Computed values

According to PET-OMAD-S (machine-learned potential), tetragonal Ga2PSb in P-4m2 (+2% biaxial strain parallel to (001)) (remark: without LO-TO splitting) has a top optical phonon of 310 cm⁻¹. According to PET-OMAD-S (machine-learned potential), orthorhombic VW4 in Fmmm (remark: without LO-TO splitting) has a top optical phonon of 271 cm⁻¹. At the MACE-MPA-0 (machine-learned potential) level, hexagonal V4ZnC3 in P6_3/mmc (remark: without LO-TO splitting) shows a top optical phonon of 630 cm⁻¹. At the PET-OMat-S (machine-learned potential) level, rhombohedral SnSi7 in R3 (external pressure of 1.5 GPa) (remark: without LO-TO splitting) shows a top optical phonon of 471 cm⁻¹. At the PBEsol level, NiB in Cmcm (remark: without LO-TO splitting) shows a top optical phonon of 787 cm⁻¹. According to PBEsol, orthorhombic Hf2SnGeO8 in Immm (uniaxial strain ε = +1.2% along [100]) (remark: without LO-TO splitting) has a top optical phonon of 781 cm⁻¹. According to PET-OMAD-S (machine-learned potential), trigonal Hg2SSe in P3m1 (lattice parameters set to Cd2SSe values) (remark: without LO-TO splitting) has a top optical phonon of 253 cm⁻¹. At the PET-MAD-S 1.6 (machine-learned potential) level, tetragonal Sc2InN3 in I4/mmm (-1% biaxial strain parallel to (001)) (remark: without LO-TO splitting) shows a top optical phonon of 572 cm⁻¹. According to AM05, B1 GaN (remark: without LO-TO splitting) has a top optical phonon of 246 cm⁻¹. When GaN (F-43m) is measured, the highest zone-centre phonon is 552 cm⁻¹. At the PBE level, tetragonal CaCdF4 in P4/mmm (lattice parameters set to CaMgF4 values) (remark: without LO-TO splitting) shows a top optical phonon of 446 cm⁻¹. According to r2SCAN, hexagonal Na3Sb in P6_3/mmc (-0.75% biaxial strain parallel to (0001)) (remark: without LO-TO splitting) has a top optical phonon of 203 cm⁻¹. According to PBE+D3(BJ), trigonal WSSe in P-3m1 (uniaxial strain ε = +0.75% along [11-20]) (remark: without LO-TO splitting) has a top optical phonon of 419 cm⁻¹. When WSSe (P3m1) is measured, the highest zone-centre phonon is 422 cm⁻¹ (film, 1 layer, 10 K, Raman). At the CHGNet 0.3.0 (machine-learned potential) level, orthorhombic CaMn2O3 in Cmmm (remark: without LO-TO splitting) shows a top optical phonon of 474 cm⁻¹. According to PET-MAD-S 1.6 (machine-learned potential), LuAgSb4O12 in P-1 (remark: without LO-TO splitting) has a top optical phonon of 794 cm⁻¹. At the PBEsol level, hexagonal GaAs in P6_3mc (lattice parameters set to GaP values) (remark: without LO-TO splitting) shows a top optical phonon of 304 cm⁻¹. As measured, GaAs (P63mc) has a highest zone-centre phonon of 267 cm⁻¹ (nanostructure, Raman scattering at room temperature). According to PET-OMAD-S (machine-learned potential), a freestanding sheet of GeSSe (remark: without LO-TO splitting) has a top optical phonon of 363 cm⁻¹.